{"formula": "monoclinic CaHgAs", "sg": "C2/m, #12", "xc": "OFR2", "calculated band gap [eV]": 0.27}
{"formula": "rhombohedral K5AuAs2", "sg": "R-3m, #166", "xc": "MACE-MPA-0 (machine-learned potential)", "C44 [GPa]": 3.73, "isotropic Poisson ratio (VRH)": 0.327, "longitudinal sound speed in the polycrystalline material [km/s]": 2.788, "isotropic aggregate VS [km/s]": 1.413, "Debye temperature (elastic) [K]": 148.1}
{"formula": "rhombohedral Ti5C4O", "sg": "R-3m, #166", "xc": "PBEsol", "average volume per atom [A^3/atom]": 9.9}
{"formula": "monoclinic C6H3F3", "sg": "C2/c, #15", "case": "at 1 GPa", "xc": "LDA", "remark": "doubtful", "hole conductivity effective mass (directional harmonic mean) [m_0]": 4.748}
{"formula": "Mg2SiGeP2As2", "sg": "P1", "case": "P1 order with 58% unlike pairs", "xc": "mBJ", "CBM effective mass [m_0]": 0.62}
{"formula": "monoclinic Fe2Pt3Pd7", "sg": "C2/m, #12", "case": "+3.6% shear strain between [010] and [100]", "xc": "mTASK", "magnetic moment per atom [μB/atom]": 0.84}
{"formula": "tetragonal Sr2NiO3F", "sg": "P4/nmm, #129", "xc": "r2SCAN", "calculated band gap [eV]": 0.00}
{"formula": "C10H8Br2Cl2N2Pd", "sg": "P-1", "case": "at 1 GPa", "xc": "r2SCAN+D3(BJ)-ATM", "average volume per atom [A^3/atom]": 12.9, "experimental value": "C10H8Br2Cl2N2Pd (P-1) at ambient pressure: volume 14.00 Å³/atom (150 K, diffraction)"}
{"formula": "tetragonal LiBiOSe", "sg": "P4/nmm, #129", "xc": "PBEsol", "remark": "doubtful", "hole conductivity effective mass (directional harmonic mean) [m_0]": 0.714}
{"formula": "triclinic C18H24N2O4", "sg": "P-1, #2", "case": "at 2 GPa", "xc": "AK13", "hole conductivity effective mass (directional harmonic mean) [m_0]": 1.912}
{"formula": "orthorhombic K2VCl3F", "sg": "Immm, #71", "case": "spins alternating (110) planes", "xc": "r2SCAN", "magnetic moment per atom [μB/atom]": 0.00}
{"formula": "trigonal Hf2O", "sg": "P-3m1, #164", "xc": "r2SCAN", "formation energy [eV per atom]": -1.92}
{"formula": "n = 2 Ruddlesden–Popper Ba3Hf2S7", "xc": "PBEsol", "hole conductivity effective mass (directional harmonic mean) [m_0]": 0.757}
{"formula": "trigonal Pd2AuAgSn4", "sg": "P-3m1, #164", "case": "+0.5% uniaxial strain along [0001]", "xc": "OFR2", "density of states within about 0.2 eV of the Fermi energy [states/eV per atom]": 0.366, "strain energy per atom [meV per atom]": -0.039, "uniaxial stress (tension positive) [GPa]": 0.435}
{"formula": "orthorhombic Ni4TiSi3", "sg": "Cmm2, #35", "xc": "PBEsol", "density of states within about 0.2 eV of the Fermi energy [states/eV per atom]": 0.398, "VRH shear modulus G [GPa]": 58.38, "Hill-averaged Young's modulus [GPa]": 158.6, "isotropic Poisson ratio (VRH)": 0.358, "longitudinal sound speed in the polycrystalline material [km/s]": 6.349, "isotropic aggregate VS [km/s]": 2.985}
{"formula": "trigonal Hf2TaV3C4", "sg": "P-3m1, #164", "xc": "optB86b-vdW", "density of states within about 0.2 eV of the Fermi energy [states/eV per atom]": 0.508, "spin polarisation near the Fermi level [%]": 15.49, "max. atomic spin moment ms [Bohr magnetons]": 0.811}
{"formula": "rhombohedral SrZrPI", "sg": "R3m, #160", "xc": "HSE06", "remark": "doubtful: it includes the strain energy of another functional's geometry", "formation energy [eV per atom]": -1.15}
{"formula": "hexagonal Pt2Ge", "sg": "P63/mmc, #194", "xc": "r2SCAN", "average volume per atom [A^3/atom]": 15.7}
{"formula": "triclinic C26H16", "sg": "P-1, #2", "case": "at 1 GPa", "xc": "rVV10", "remark": "doubtful: the cell isn't fully relaxed", "average volume per atom [A^3/atom]": 8.4, "experimental value": "C26H16 (P-1) at ambient pressure: volume 9.36 Å³/atom (123 K, diffraction)"}
{"formula": "Mn2FeGe3", "sg": "Cmmm", "xc": "PET-OMat-S (machine-learned potential)", "VRH shear modulus G [GPa]": 87.70, "Hill-averaged Young's modulus [GPa]": 216.1, "isotropic Poisson ratio (VRH)": 0.232, "longitudinal sound speed in the polycrystalline material [km/s]": 5.933, "isotropic aggregate VS [km/s]": 3.505, "Debye temperature (elastic) [K]": 470.1}
{"formula": "orthorhombic ZnMoO4", "sg": "Cmcm, #63", "xc": "r2SCAN", "average volume per atom [A^3/atom]": 13.1, "experimental value": "ZnMoO4 (P-1): volume 14.27 Å³/atom (diffraction)"}
{"formula": "monoclinic InScTl2Se4", "sg": "P2/m, #10", "xc": "r2SCAN", "average volume per atom [A^3/atom]": 26.9}
{"formula": "cubic Pb3ZnS4", "sg": "P-43m, #215", "xc": "PBEsol", "C11 [GPa]": 49.82, "C12 [GPa]": 43.65, "C44 [GPa]": -22.46}
{"formula": "rhombohedral Cd5Zn2Se3Te4", "sg": "R3m, #160", "xc": "r2SCAN", "formation energy [eV per atom]": -0.63}
{"formula": "ZnWS4", "sg": "P2/c", "xc": "PBEsol", "K0 [GPa]": 27}
{"formula": "cubic ordered Ta0.625Nb0.375", "sg": "Im-3m, #229", "xc": "PBEsol", "average volume per atom [A^3/atom]": 17.6}
{"formula": "trigonal BiSb2Te3", "sg": "P-3m1, #164", "xc": "HSE06+D3(BJ)", "remark": "doubtful: it includes the strain energy of another functional's geometry", "formation energy [eV per atom]": -0.12}
{"formula": "NaPb2F5", "sg": "I4/mmm", "xc": "rev-vdW-DF2", "lowest zone-center optical phonon frequency (negative if imaginary) [cm^-1]": -94.24}
{"formula": "rhombohedral SrPd4O8", "sg": "R-3m, #166", "xc": "BEEF-vdW", "remark": "doubtful: the average over energy may be far from the value at the Fermi level itself, and can even change the other way", "density of states within about 0.4 eV of the Fermi energy [states/eV per atom]": 0.824}
{"formula": "cubic ordered Ta0.5Nb0.5W0.5Mo0.5", "sg": "P-43m, #215", "xc": "HSE06", "density of states within about 0.4 eV of the Fermi energy [states/eV per atom]": 0.631}
{"formula": "rhombohedral Cd7S5SeTe", "sg": "R3m, #160", "xc": "TM", "calculated band gap [eV]": 0.00}
{"formula": "hexagonal AlB5N5Sb", "sg": "P-6m2, #187", "xc": "rev-vdW-DF2", "average volume per atom [A^3/atom]": 13.7}